Q: What does PET-MAD-S 1.6 (machine-learned potential) give for Mg4S2SeTe [No. 156]?
A: The bulk modulus B_0 is 48 GPa.

Q: What does r²SCAN give for NbInP2O8 [No. 12]?
A: The heat of formation is -2.41 eV atom⁻¹.

Q: What does PET-OMat-S (machine-learned potential) give for In8CuCoNi2 [No. 89]?
A: The lowest zone-center optical phonon frequency (negative if imaginary) is 37.54 cm^-1.

Q: What does PBEsol+DMFT give for Au3RhTiHf [No. 99]?
A: The maximum PM-phase persistent d-shell moment is 0.341 μB, the maximum instantaneous local moment of a d shell is 1.636 μB and the m*/m_band is 1.200.

Q: What does r2SCAN+rVV10 give for lithium niobate-type magnesium titanate?
A: The hole effective mass (harmonic mean over directions) is 1.946 m_0.

Q: What does mBJ give for Rb2LaInO4 [P2/m] (on the lattice of Rb2LaYO4) (remark: doubtful)?
A: The hole effective mass (harmonic mean over directions) is 1.964 m_0.

Q: What does rigid-ion Morse (force field) give for tetragonal perovskite strontium stannate?
A: The volume is 13.4 Å3/atom.
In the lab, SrSnO3 (Pnma) shows a volume of 13.13 Å³/atom (diffraction).

Task: estimate the MS-B86bl result for chalcopyrite copper aluminum diselenide [No. 122].
Answer: electron effective mass 0.14 m_0